First-principles data

Formula, Space group, Method, Result, experimental value
CuNi2Se3, P21/m, hybrid DFT (HSE06), maximum absolute local magnetic moment on Ni (atomic-sphere integration) 1.05 μ_B, -
KTl2TiBr6, P-1, hybrid DFT (HSE06), maximum absolute local magnetic moment on Ti (atomic-sphere integration) 0.87 μ_B, -
LiAg2Cl4, Imma, hybrid DFT (HSE06), maximum absolute local magnetic moment on Ag (atomic-sphere integration) 0.39 μ_B; maximum absolute local magnetic moment on Cl (atomic-sphere integration) 0.14 μ_B, -
Cu5(NH3)4(CN)6, P21/c, hybrid DFT (HSE06), maximum absolute local magnetic moment on Cu (atomic-sphere integration) 0.71 μ_B, -
CsCoPdF6, Imma, hybrid DFT (HSE06), maximum absolute local magnetic moment on Co (atomic-sphere integration) 2.62 μ_B; maximum absolute local magnetic moment on Pd (atomic-sphere integration) 0.61 μ_B, -
Cu2Te2O5Br2, P-4, hybrid DFT (HSE06), maximum absolute local magnetic moment on Cu (atomic-sphere integration) 0.71 μ_B, "ordered moment 0.478 μB (for Cu, 2 K, powder neutron diffraction)"
KMnClF2, P4/mmm, hybrid DFT (HSE06), maximum absolute local magnetic moment on Mn (atomic-sphere integration) 4.24 μ_B, -
Na2ZnMnO4, P2/m, hybrid DFT (HSE06), maximum absolute local magnetic moment on Mn (atomic-sphere integration) 2.71 μ_B, -
LuCoO2, R-3m, hybrid DFT (HSE06), maximum absolute local magnetic moment on Co (atomic-sphere integration) 1.92 μ_B, -
FeIF3, P21/c, hybrid DFT (HSE06), maximum absolute local magnetic moment on Fe (atomic-sphere integration) 3.92 μ_B; maximum absolute local magnetic moment on F (atomic-sphere integration) 0.21 μ_B, -
Fe4OF7, Cm, hybrid DFT (HSE06), maximum absolute local magnetic moment on Fe (atomic-sphere integration) 3.85 μ_B; maximum absolute local magnetic moment on O (atomic-sphere integration) 0.17 μ_B, -
BaFe4Ti2O11, C2/c, hybrid DFT (HSE06), maximum absolute local magnetic moment on Fe (atomic-sphere integration) 3.98 μ_B; maximum absolute local magnetic moment on O (atomic-sphere integration) 0.18 μ_B, -
CePu2O4, Fd-3m, hybrid DFT (HSE06), maximum absolute local magnetic moment on Pu (atomic-sphere integration) 4.52 μ_B; maximum absolute local magnetic moment on Ce (atomic-sphere integration) 1.06 μ_B, -
CsSrFe2Br8, P-1, hybrid DFT (HSE06), maximum absolute local magnetic moment on Fe (atomic-sphere integration) 3.92 μ_B; maximum absolute local magnetic moment on Br (atomic-sphere integration) 0.16 μ_B, -
BeGaVO4, Cmcm, hybrid DFT (HSE06), maximum absolute local magnetic moment on V (atomic-sphere integration) 1.51 μ_B, -
CeMnH5, Cmcm, hybrid DFT (HSE06), maximum absolute local magnetic moment on Ce (atomic-sphere integration) 0.93 μ_B; maximum absolute local magnetic moment on Mn (atomic-sphere integration) 0.78 μ_B, -